Simulation summary

According to HSE06, PbI2 in P63/mmc has a calculated least direct gap of 3.18 eV. Experiment gives PbI2 (hexagonal, P-3m1) a band gap of 2.32 eV (298 K).
At the HSE06 level, cadmium thioaluminate in P21 shows a calculated least direct gap of 3.39 eV. When CdAl2S4 (I-4) is measured, the band gap is 3.82 eV (single crystal, 295 K, transmittance and reflectance).
At the HSE06 level, sodium hexafluoroplumbate in Immm shows a calculated least direct gap of 4.39 eV.
According to HSE06, Na4MoO5 in P-1 has a calculated least direct gap of 4.24 eV.